Computed values

formula & space group & functional & bulk modulus B0 [GPa] & lab value \\
\hline
rhombohedral germanium(II) sulfide (GeS) & R3m & LDA & 61 & GeS (alpha-SnS type, Pnma): bulk modulus 40.7 GPa \\
tetragonal Cs2AuPCl6 & P4/mmm & PBEsol & 31 & - \\
B2 AlRu & Pm-3m & PBEsol & 221 & bulk modulus 208 GPa (polycrystal, experimental column of Table 8) \\
monoclinic Pb6HgZnS8 & P2/m & SevenNet-l3i5 (machine-learned potential) & 29 & - \\
orthorhombic Y2Ni8GaAl & Cmmm & PBEsol & 156 & - \\
rhombohedral BiTiAl2O6 & R3 & PET-OMat-S (machine-learned potential) & 162 & - \\
rhombohedral K4ZnPAs & R3m & PET-OMAD-S (machine-learned potential) & 17 & - \\
AuCu3-type YIn3 & - & r²SCAN & 60 & - \\